formula & space group & system & theory & remark & result & expt. \\
\hline
ordered Mg₀.₇₅Zn₀.₂₅S & I4̄2m, tetragonal & start: r²SCAN & G0W0@r2SCAN & - & minimum direct G0W0 band gap (r2SCAN starting point) 5.04 eV; direct QP gap minus fundamental QP gap (G_0W_0 from r2SCAN) 0.00 eV & - \\
ZnBeSe₂ (zinc beryllium selenide) & I4̄2d, tetragonal & - & an optimally tuned hybrid (PBE-based, with a spin-orbit correction) & - & theoretical lowest direct band gap minus fundamental band gap from the optimally tuned hybrid 0.00 eV & - \\
Hf₅Al₃N (hafnium aluminum nitride) & P6₃/mcm, hexagonal & temperature: 300 & self-consistent phonons (a learned potential corrected by r2SCAN, on DFT's structure as the potential relaxed it when warm) & - & static frequency of the softest supercell mode at 300 K from SCPH with an r2SCAN-corrected MLIP 19 cm-1; static frequency of the softest cell-doubling mode at 300 K (SCPH, r2SCAN-corrected potential) 24 cm-1; static ω(Γ) of the lowest optical branch at T = 300 K (SCPH, ML potential corrected to r2SCAN) 19 cm-1; anharmonicity measure σ including zero-point motion at 300 K from SCPH with an r2SCAN-corrected potential 0.18; V(300 K) from SCPH with an ML potential corrected to r²SCAN 17.77 Å³/atom; F_vib(300 K, SCPH, r2SCAN-corrected MLIP) -10.2 meV atom⁻¹ & - \\
MnP-type PdGe & Pnma & - & LDA & - & formation enthalpy -0.52 eV/atom & - \\
SrFe2(P2O7)2 & P-1 & - & r2SCAN+U+rVV10 & - & magnetic moment per atom 0.00 μB per atom & - \\
Cu₂HgSnSeS₃ & Cm, monoclinic & - & r2SCAN+rVV10 & - & compression modulus 72 GPa & - \\
xenotime YPO₄ & - & - & HSE06 & - & theoretical bandgap energy 7.83 eV & optical gap = 8.55 eV (powder, 7 K, exciton peak in VUV luminescence excitation spectrum) \\
Rb16SrHg7F32 & P4/mmm & (001) surface & r2SCAN & - & E_surf 0.23 J m⁻² & - \\
YZrF₇ (yttrium zirconium fluoride) & P2₁, monoclinic & - & r2SCAN & - & V/N 15.5 Å³/atom & - \\
Mg₂HgS₃ (magnesium mercury sulfide) & Cmc2₁, orthorhombic & - & r2SCAN+rVV10 & - & ρ 4.09 g/cm³; energy relative to competing phases 51 meV atom⁻¹; crystal binding energy relative to isolated atoms 3.42 eV/atom & - \\
Gd3MgO & Pm-3m & - & r2SCAN & - & theoretical bandgap energy 0.00 eV & - \\
Cu2ZnSiTe4 & I-4 & - & an optimally tuned hybrid (PBE-based, with a spin-orbit correction) & - & theoretical lowest direct band gap minus fundamental band gap from the optimally tuned hybrid 0.22 eV & - \\
MgInGaTe₄ (magnesium indium gallium telluride) & I4̄, tetragonal & - & r2SCAN+rVV10 & - & ρ 5.10 g/cm³; energy relative to competing phases -2 meV atom⁻¹; crystal binding energy relative to isolated atoms 3.07 eV/atom & - \\
Zn₂Si₂SbP₃ & C2, monoclinic & - & r2SCAN & - & shear elastic modulus 52 GPa; Young's modulus 128 GPa & - \\
HfZrIr intermetallic & Fmmm, orthorhombic & (311) surface plane & r2SCAN & - & E_surf 1.98 J m⁻² & - \\
Sr₂DyRuO₆ (strontium dysprosium ruthenium oxide) & P2₁/c, monoclinic & neutral vacant O site, O-rich & r2SCAN & - & ΔEf 4.25 eV & - \\
MnTi₃Se₆ (manganese titanium selenide) & R3̄, rhombohedral & - & HSE06 & - & theoretical minimum direct band gap 0.85 eV & - \\
Ba₃Te₄O₁₁ & P1̄, triclinic & - & HSE06 & - & theoretical bandgap energy 4.53 eV & - \\
Ga7AlSb8 & F-43m & - & HSE06 & - & magnetic moment per atom 0.00 μB per atom & - \\
IrGe (iridium germanide) & Pnma, orthorhombic & interstitial C atom & r2SCAN & - & single-atom carbon binding energy in the host -2.18 eV; volume change on inserting one C atom 6.4 Å³; change in the cell's net magnetic moment due to a single carbon interstitial 0.00 μB & - \\
orthorhombic Ni₃(AsO₄)₂(131) & - & - & r2SCAN+U+rVV10 & - & IP 6.93 eV & - \\
Mg2CdO3 & P-3m1 & - & r2SCAN & - & theoretical minimum direct band gap 2.87 eV & - \\
Ho3ONSe2 & C2/m & - & HSE06 & 4f levels left out & theoretical bandgap energy 2.99 eV & - \\
LiTi2S4 & C2/m & (100) surface & r2SCAN & - & electron work function 3.21 eV & - \\